DFT results

At the PBEsol level, orthorhombic RhTe2 (space group Pnnm) (under uniaxial strain of +0.5% in the [010] direction) (remark: doubtful: the average over energy may be far from the value at the Fermi level itself, and can even change the other way) shows a density of electronic states g(E) within roughly 0.2 eV on either side of the Fermi level of 0.732 states/eV per atom.

At the PBE level, tetragonal NiNb2Se6 (space group P42/mnm) shows a calculated VBM–CBM gap of 0.00 eV.

At the PBEsol level, monoclinic Pd3PtGe2Si2 (space group Pm) (under uniaxial strain of +1% in the [100] direction) shows an a-axis length of 5.732 Å, a unit-cell edge length b of 3.517 Å, a cell parameter along the c axis of 6.090 Å, a D_calc of 9.684 g/cm3, an average nearest-neighbor distance of 2.460 Å and a shortest center-to-vertex distance in the Ge coordination polyhedron of 2.484 Å.

At the r²SCAN+rVV10 level, WReSTe3 (space group P3m1) shows a mean atomic volume of 23.9 Å³ per atom.

At the SevenNet-l3i5 (machine-learned potential) level, WMoSi2C4 (space group P3m1) (P3m1 order with 10% unlike pairs) shows an E − E(P3m1 order, 20% unlike pairs) of -13.31 meV/atom.

At the PBE level, rhombohedral In4GaSb5 (space group R3m) shows a calculated VBM–CBM gap of 0.00 eV. In experiments on Ga0.2In0.8Sb (alloy, F-43m), the band gap is 0.23 eV (polycrystal, 300 K, electrical and optical).

At the r²SCAN level, tetragonal Bi4Ti3O12 (space group I4/mmm) (initial structure: Fmmm) (remark: doubtful: it includes the strain energy of another functional's geometry) shows an enthalpy of formation of -2.27 eV atom⁻¹.

At the PBEsol level, orthorhombic Zr2CO (space group Imma) shows a density of electronic states g(E) within roughly 0.4 eV on either side of the Fermi level of 0.316 states/eV per atom.

At the PW91 level, tetragonal RuRhAl2 (space group P4/mmm) (+2% strain along [110], no Poisson relaxation) shows a density of electronic states g(E) within roughly 0.2 eV on either side of the Fermi level of 0.452 states/eV per atom and an average Fermi velocity of 4.980 10⁵ m/s.

At the PBEsol level, hexagonal Hf3Pt (space group P63/mmc) (at 5 GPa) shows an a-axis length of 5.867 Å, a cell parameter along the c axis of 4.980 Å, a D_calc of 16.35 g/cm3, an average nearest-neighbor distance of 2.866 Å, a shortest center-to-vertex distance in the Pt coordination polyhedron of 2.934 Å and a longest Pt bond length in the first coordination shell of 2.982 Å.

At the PBE level, monoclinic SnSi7C8 (space group Pm) ([010]–[001] shear strain: +2.25%) shows an average nearest-neighbor distance of 1.902 Å, a shortest center-to-vertex distance in the C coordination polyhedron of 1.829 Å and a longest C bond length in the first coordination shell of 2.137 Å.

According to PBE, orthorhombic CdHgSeTe (space group Pmm2) ((001) in-plane biaxial strain of -1%) has a calculated VBM–CBM gap of 0.00 eV.

According to CHGNet 0.3.0+D3(BJ) (machine-learned potential), tetragonal Ba2TiSnO6 (space group P4/mmm) has a mean atomic volume of 13.6 Å³ per atom.

According to PBEsol, orthorhombic CsYCdSe3 (space group Cmcm) ([010]–[001] shear strain: +3.6%) has a calculated VBM–CBM gap of 2.08 eV. Experimentally, CsYCdSe3 (Cmcm) has an optical gap of 2.54 eV (for light along the 11.1 Å axis, at an unstated temperature, by optical absorption, on a single crystal).

At the PW91 level, trigonal ZnPbSeTe (space group P3m1) shows a calculated VBM–CBM gap of 0.73 eV.

According to PET-OMAD-S (machine-learned potential), trigonal PbZrNSb (space group P3m1) has a mean atomic volume of 23.3 Å³ per atom.

According to PBEsol, monoclinic Ni3Cu4 (space group C2/m) (+1.5% strain along [010], no Poisson relaxation) has a largest single-site spin moment (m_max) of 0.129 μ_B, a total energy per atom referenced to zero strain of 2.035 meV/atom and an axial stress under uniaxial loading (tensile positive) of 4.447 GPa.

At the r²SCAN level, Ta2NbC3 (space group Immm) (+5.4% shear strain between [100] and [010]) shows a density of electronic states g(E) within roughly 0.2 eV on either side of the Fermi level of 0.305 states/eV per atom.

At the PET-MAD-S 1.6 (machine-learned potential) level, sodalite-type Ca4Al6O13 ((001) in-plane biaxial strain of -1%) shows a mean atomic volume of 14.7 Å³ per atom. As measured, unstrained Ca4Al6O13 (I-43m) has a volume of 15.12 Å³/atom (diffraction).

At the WC level, tetragonal BaCuTeF (space group P4/nmm) shows an effective mass of electrons of 0.32 m_e.

According to PBE, Zr5NiSb9 (space group P4/n) has a largest single-site spin moment (m_max) of 0.000 μ_B.

At the PET-OMAD-S (machine-learned potential) level, rhombohedral BiNiO3 (space group R3c) shows an elastic tensor component C44 of 50.69 GPa, a Poisson's ratio (Voigt–Reuss–Hill average) of 0.345, a longitudinal wave velocity of the polycrystalline aggregate of 4.662 km/s, a polycrystalline transverse sound velocity of 2.269 km/s and a Debye temperature ΘD from the average sound velocity of 340.2 K.

According to r²SCAN, cubic GeSb (space group Fm-3m) ((001) in-plane biaxial strain of +3%) has a mean atomic volume of 25.2 Å³ per atom.

According to LDA, tetradymite-type Sb2SeTe2 (space group R-3m) has an enthalpy of formation of -0.20 eV atom⁻¹.

According to GFN1-xTB (tight binding), CaF2-type CoSi2 ((001) in-plane biaxial strain of -0.8%) has a total energy per atom referenced to zero strain of 0.764 meV/atom and an average in-plane stress (σxx + σyy)/2 (tensile > 0) of -1.128 GPa.

According to PBE, hexagonal NbTiN2Br2 (space group P-6m2) (remark: doubtful: it includes the strain energy of another functional's geometry) has an enthalpy of formation of -0.61 eV atom⁻¹.

According to PET-OMat-S+D3(BJ) (machine-learned potential), 3R-MoS2 (space group R3m) (+3.6% uniaxial strain along [11-20], other dimensions held) (remark: without LO-TO splitting) has a highest-frequency Γ mode without LO–TO splitting of 446 cm⁻¹. Measurements on unstrained MoS2 (P63/mmc) find a highest zone-centre phonon of 470 cm⁻¹ (300 K, infrared reflectivity).

According to r²SCAN, rhombohedral Zn3InAlO6 (space group R3m) ((0001) in-plane biaxial strain of +0.5%) has a total energy per atom referenced to zero strain of 0.439 meV/atom and an average in-plane stress (σxx + σyy)/2 (tensile > 0) of 1.361 GPa.

At the WC level, monoclinic WO3 (space group P21/c) shows an effective mass of electrons of 0.62 m_e.

At the LDA level, monoclinic Ru2IrNiSi8 (space group P2/m) shows a density of electronic states g(E) within roughly 0.4 eV on either side of the Fermi level of 0.423 states/eV per atom.

According to PBE, orthorhombic AlNbO4 (space group Imm2) ((001) in-plane biaxial strain of +3%) (remark: doubtful) has an effective mass of electrons of 2.75 m_e.

According to PBEsol, Cd2AsCl (space group R-3m) has a density of electronic states g(E) within roughly 0.2 eV on either side of the Fermi level of 0.212 states/eV per atom and an average Fermi velocity of 5.678 10⁵ m/s.